formula; space group; case; functional; remark; calculated band gap [eV]; experiment
B2NAs; I-42d; on the lattice of B2NP; WC; -; 2.04; -
ThOHBr; R-3m, No. 166; -; LDA (VWN); -; 3.13; -
HfTaW4; Cmmm, No. 65; -; HSE06; -; 0.00; -
MgCdS2; P3m1, No. 156; -; r²SCAN; -; 2.49; -
Hf3Zr2S6Se4; P3m1, No. 156; -; MGGAC; -; 0.85; -
hexagonal ZnTe; P63mc, No. 186; under uniaxial strain of -1.5% in the [11-20] direction; r2SCAN0; -; 3.18; ZnTe (P63mc): band gap 2.3 eV (nanostructure, micro-photoluminescence of single nanowires at room temperature)
K2PtS2; Cmc21, No. 36; under an applied pressure of 4 GPa; DD-r2SCANH; -; 3.00; -
Nb2V4N3; C2, No. 5; -; r²SCAN; -; 0.00; -
SnGeSiO6; P312, No. 149; -; HSE06; -; 4.30; -
BaSr2Ca2Mg; I-4m2; -; HSE03; -; 0.00; -
AgScTe2; P-4m2; -; HSE06; -; 2.16; -
InAl2PAs2; I-4m2; -3% uniaxial strain along [110], other dimensions held; M05; -; 2.81; -
SNF; P-421c; at 4 GPa; vdW-DF; -; 2.84; -
Ra2ZrSnO6; Fm-3m, No. 225; +2% (001) biaxial strain; LC-ωPBE; -; 10.82; -
BaVO2; R-3m; -; PBEsol+SOC; not the ground state; 0.00; -
BGaAl3As5; Imm2, No. 44; -; GGA-PBEsol; -; 0.69; -